Computed values

## hexagonal GdZrAu2Ga2 (P-6m2)
DFT-r2SCAN results
shear modulus: 57 GPa
Young's modulus: 146 GPa

## tetragonal In4SbAs3 (I-42m)
DFT-HSE06 results
calculated least direct gap: 0.21 eV

## monoclinic Rb2NaMnO4 (P2_1/m)
r2SCAN+U results
formation energy: -1.8 eV per atom

## orthorhombic Ca3Ir2Zn2Si4 (Immm)
DFT-r2SCAN results
density: 6.02 g/cm³
energy above competing phases: 45 meV/atom
cohesive energy: 4.54 eV/atom
states at Fermi level: 0.34 per eV per atom

## cubic LiCH3 (I-43m)
DFT-HSE06 results
calculated band gap: 4.7 eV

## orthorhombic B2O3 (Cmcm), NM calculation
r2SCAN+rVV10 results
volume: 9 Å³ per atom
experimental value: B2O3 (P3121): volume 9.05 Å³/atom (diffraction)

## KTlBr2 (Amm2)
r2SCAN+rVV10 results
net magnetic moment: 0.0 μB per atom

## tetragonal Fe2Ga9 (I4/mmm), transition: Néel
PBE force theorem results
Curie-Weiss temperature by the force theorem: 109 K

## Mg2SiS4 (Pna21)
DFT-r2SCAN results
formation energy: -1.2 eV per atom

## cubic Cs2GeI6 (Fm-3m)
r2SCAN+rVV10 results
formation energy: -0.9 eV per atom

## YCo5 (Cmmm), transition: Curie
PBE linear response results
Curie-Weiss temperature by linear response: 1478 K
magnon bandwidth by linear response: 861 meV

## monoclinic GdAgCuI5 (P2_1)
DFT-r2SCAN results
volume: 37 Å³ per atom